Computed values

Crystal	Symmetry	Case	Method	Remark	Result	lab value
TiW8	R-3	-	DFT (r2SCAN)	-	shear modulus μ 134 GPa; Young's modulus E 350 GPa	-
NaCuTiS3	Pnma	-	r²SCANh	-	theoretical band gap 0.91 eV	-
Zr4GaN2	Cmcm	compare: mixture	PBEsol against the same mixture relaxed again	-	PBEsol decomposition energy ΔE_decomp (compound minus competing-phase mixture) 24 meV per atom	-
Ag3SbSe4	I-42m	lithium in an interstitial position	the study of a defect (r²SCAN, against HSE06's band edges)	-	E_f(defect) at EF = (EV + EC)/2 for the most favorable chemical potentials 0.17 eV; interstitial E_f at EF = Eg/2 (elemental chemical potential) -1.96 eV	-
BaCuScS3	Cmcm	-	hybrid DFT (HSE06)	-	theoretical band gap 1.74 eV	band gap = 2.06 eV (powder, diffuse reflection spectroscopy)
K3TaTe2Se2	Fmm2	-	r²SCAN+rVV10	-	bulk modulus K 17 GPa	-
Ag2GeO3 (silver metagermanate)	P212121	-	DFT-PBEsol	-	net spin moment 0.00 Bohr magnetons per atom	-
KBi4Cu3W8O32(1-10) surface	P-1	-	DFT (r2SCAN)	-	surface energy per unit area 0.44 J m-2	-
Sc32Mg16CO15	R-3m	no spin	DFT (r2SCAN)	-	formation enthalpy -1.51 eV/atom	-
BaSr3Ti4O12	R3m	-	r²SCAN+rVV10	-	volume 12.1 Å³/atom	-
ilmenite-type zinc metagermanate	-	-	r²SCAN+rVV10	-	volume 9.8 Å³/atom	-
Mg4O3(OH)2	P-3m1	-	a hybrid's calculation of manganese's light (HSE06 ΔSCF on r²SCAN+U's structure, scaled to measurement)	-	Mn²⁺ emission energy 1.697 eV	-
Cu2HgSiTe2Se2	C2	nickel in an interstitial position	the study of a defect (r²SCAN+rVV10, against HSE06's band edges)	-	E_f(defect) at EF = (EV + EC)/2 for the most favorable chemical potentials 1.82 eV; interstitial E_f at EF = Eg/2 (elemental chemical potential) 1.17 eV	-
Sc3InO6	R-3	-	DFT (r2SCAN)	-	net spin moment 0.00 Bohr magnetons per atom	-
Ta2Ge	I4/mcm	-	DFT (r2SCAN)	-	formation enthalpy -0.33 eV/atom	-
RhAsO4	I41md	-	DFT (r2SCAN)	-	net spin moment 0.00 Bohr magnetons per atom	-
CaHg2Te3	Cc	-	r²SCAN+rVV10	-	formation enthalpy -0.60 eV/atom	-
La4Se2Cl3	P-3m1	-	r²SCAN+rVV10	-	net spin moment 0.00 Bohr magnetons per atom	-
Os3PtAl4	Pmmm	-	DFT (r2SCAN)	-	bulk modulus K 244 GPa	-
NaTiO(AsO4)	P21/c	(11-1) surface	r²SCAN+rVV10	perhaps lowered by a distortion	surface energy per unit area 0.89 J m-2	-
BaTaO2N (BTON)	P4/mmm	(211) surface	r²SCAN+rVV10	-	surface energy per unit area 1.44 J m-2	-
MgAu2Ga	P63/mmc	(10-10) surface	DFT (r2SCAN)	-	surface energy per unit area 1.09 J m-2	-
CdGaPS	R3m	-	r²SCANh	-	net spin moment 0.00 Bohr magnetons per atom	-
GaAlAsP	I212121	-	DFT (r2SCAN)	-	r2SCAN electronic dielectric constant 9.01	-